Calculated properties

GGA-PBEsol run on LaYO3 [P-3m1], +1.2% biaxial strain in the (0001) plane finished: calculated smallest direct gap = 3.651 eV
HSE03 run on Pb4SnS4Te [R3m], uniaxially strained by +3% along [010] finished: calculated smallest direct gap = 0.464 eV
B3LYP run on SnSiO4 [C222_1] finished: calculated smallest direct gap = 5.068 eV
r²SCAN run on Cd5Se2Te3 [R3m], under +3.38% shear between [1-100] and [11-20] finished: calculated smallest direct gap = 0.542 eV
GGA-PBEsol run on rutile-type calcium dibromide, uniaxially strained by +2% along [110] finished: calculated smallest direct gap = 4.325 eV
GGA-PBEsol run on GaInN2 [P3m1] finished: calculated smallest direct gap = 0.302 eV [observed: In0.5Ga0.5N (alloy, wurtzite, P63mc): band gap 1.75 eV (film, 295 K, optical absorption)]
HSE06@PBE run on WTe2, sheet, +2% biaxial strain in its plane finished: calculated smallest direct gap = 1.382 eV
PBE0@PBE run on Ge2SiN4 [P21/m], +3% uniaxial strain along [001] finished: calculated smallest direct gap = 4.693 eV
HSE run on Pb2SnTiO6 [Pmm2], under +4.5% shear between [100] and [001] finished: calculated smallest direct gap = 3.098 eV
r²SCAN run on K4P3Br3 [Cm], at 4.5 GPa finished: calculated smallest direct gap = 1.274 eV
optB88-vdW run on indium gallium zinc oxide [R3m] finished: calculated smallest direct gap = 1.413 eV [observed: InGaZnO4 (R-3m): band gap 3.27 eV (powder, optical gap)]
GW (G₀W₀@LDA) run on zinc-blende aluminum monophosphide finished: calculated smallest direct gap = 3.808 eV [observed: smallest direct gap 3.62 eV (zincblende, 298 K)]
PBE0@PBE run on AgAlPt3O8 [R3m] finished: calculated smallest direct gap = 3.535 eV
r2SCAN+SOC run on TiWO5 [Pmn2_1], at 15 GPa finished: calculated smallest direct gap = 1.638 eV
HSE run on tungsten(IV) sulfide [P6_3/mmc], under uniaxial strain of +4.5% in the [1-100] direction, other dimensions fixed finished: calculated smallest direct gap = 2.000 eV [observed: unstrained WS2 (P63/mmc): smallest direct gap 1.97 eV (spectroscopic ellipsometry)]
PBE0 run on Li2MgZrO4 [I-4m2] finished: calculated smallest direct gap = 5.689 eV
GLLB-SC run on LiNbO3-type ZnGeO3 [R3c] finished: calculated smallest direct gap = 2.918 eV
PBE0@PBE run on MoTe2, sheet, +4.8% uniaxial strain along a shortest lattice vector finished: calculated smallest direct gap = 2.212 eV
LDA run on SrTiO3 [Pm-3m], at 20 GPa finished: calculated smallest direct gap = 2.264 eV [observed: SrTiO3 (cubic perovskite, Pm-3m) at ambient pressure: smallest direct gap 3.75 eV (Γ-Γ)]
PBE0 run on PbTiI6 [R3] finished: calculated smallest direct gap = 2.349 eV
HSE06@PBE run on high-temperature clinoenstatite (magnesium metasilicate), at the lattice parameters of MgGeO3 finished: calculated smallest direct gap = 5.874 eV [observed: unstrained MgSiO3 (enstatite, Pbca): band gap 8.8 eV (300 K, normal-incidence specular reflectance)]
HSE06@PBE run on beta-Li3PO4 [Pmn21], +0.8% uniaxial strain along [001] finished: calculated smallest direct gap = 7.757 eV [observed: unstrained Li3PO4 (Pnma): optical gap 8.37 eV (single crystal, 78 K, optical absorption edge at K = 100 cm-1)]
r2SCAN+D3(BJ) run on BiSb3SeTe5 [Cm], ε_biax = -3% in the (001) plane finished: calculated smallest direct gap = 0.454 eV
GGA-PBE run on MgSc2C2 [P-6m2] (remark: doubtful: the gap is so narrow that the bands may be crossed or inverted) finished: calculated smallest direct gap = 0.141 eV